First-principles data

Task: estimate the DFT-PBE result for GaSn$_{2}$ in Fm-3m.
Answer: volume 28 Å³/atom

Q: What does DFT-PBEsol give for rock-salt cesium bromide?
A: The volume is 47 Å³/atom.

Q: What does DFT (r2SCAN) give for Ca$_{2}$Ni$_{6}$P$_{5}$ in I4/mmm?
A: The volume is 13 Å³/atom.

Q: What does DFT-PBEsol give for C$_{4}$PbSi$_{3}$ in Amm2 (Amm2 ordered phase)?
A: The volume is 12 Å³/atom.

Q: What does DFT-PBE give for rock-salt scandium mononitride in Fm-3m?
A: The volume is 12 Å³/atom.
When it is measured, the volume is 10.94 Å³/atom (diffraction).

Q: What does PET-OMAD-S (machine-learned potential) give for GaO$_{6}$TaZr in P4$_{2}$nm (P = 7.5 GPa)?
A: The volume is 11 Å³/atom.

Task: estimate the PET-MAD-S 1.6 (machine-learned potential) result for Ga3AlP2As2 in Cm.
Answer: volume 22 Å³/atom

Task: estimate the DFT (r2SCAN) result for AlBBaF$_{2}$O$_{3}$ in P-62c.
Answer: volume 12 Å³/atom
In experiments on AlBBaF2O3 (P63/m), the volume is 12.12 Å³/atom (diffraction).

Q: What does DFT-PBE give for ordered GaSb$_{0.5}$As$_{0.5}$ in Pmm2 (-1% (001) biaxial strain)?
A: The volume is 26 Å³/atom.

Q: What does DFT-PBE give for LaVSi3 in P63/mmc?
A: The volume is 18 Å³/atom.

Task: estimate the GFN1-xTB (tight binding) result for Bi3SbTe6 in Pm (-1.2% uniaxial strain along [100]).
Answer: volume 30 Å³/atom

Q: What does MACE-MPA-0 (machine-learned potential) give for Cd$_{3}$MgO$_{8}$Zn$_{4}$ in Pm?
A: The volume is 14 Å³/atom.

Task: estimate the DFT (LDA) result for As$_{2}$Ga$_{2}$InN in P3m1.
Answer: volume 20 Å³/atom

Task: estimate the DFT-PBEsol result for BiO$_{6}$Pb$_{2}$V in P4/mmm (remark: not the ground state).
Answer: volume 14 Å³/atom
Measurements on BiO6Pb2V (Pc) find a volume of 16.36 Å³/atom (diffraction).

Task: estimate the DFT (LDA) result for ordered In$_{0.5}$Ga$_{0.5}$Se in P-6m2.
Answer: volume 25 Å³/atom

Q: What does GFN1-xTB (tight binding) give for Al$_{4}$AsNP$_{2}$ in Pmm2 (P = 1.5 GPa)?
A: The volume is 19 Å³/atom.

Task: estimate the DFT-PBEsol result for low quartz (silicon dioxide) (-3% (0001) biaxial strain).
Answer: volume 12 Å³/atom
Experiment gives unstrained SiO2 (P3121) a volume of 12.58 Å³/atom (diffraction).

Task: estimate the PET-MAD-S 1.6 (machine-learned potential) result for CHf$_{4}$N$_{4}$Zr in R3m (-2% (0001) biaxial strain).
Answer: volume 12 Å³/atom

Task: estimate the SCAN result for scandium niobate in P-4m2.
Answer: volume 11 Å³/atom

Task: estimate the DFT-PBEsol result for Ag2CuAl9 in P4/mmm (+0.8% biaxial strain in the (001) plane).
Answer: volume 16 Å³/atom

Task: estimate the DFT (r2SCAN) result for PtZnGa2 in P-3m1.
Answer: volume 17 Å³/atom

Q: What does DFT-PBEsol give for Al$_{8}$CuIr$_{2}$Pt in C222?
A: The volume is 16 Å³/atom.

Task: estimate the DFT-PBEsol result for B$_{2}$CoFe in P2$_{1}$/m (-1% (100) biaxial strain).
Answer: volume 8 Å³/atom

Task: estimate the PET-MAD-S 1.6 (machine-learned potential) result for Ge$_{3}$Si$_{2}$Sn in P3m1.
Answer: volume 24 Å³/atom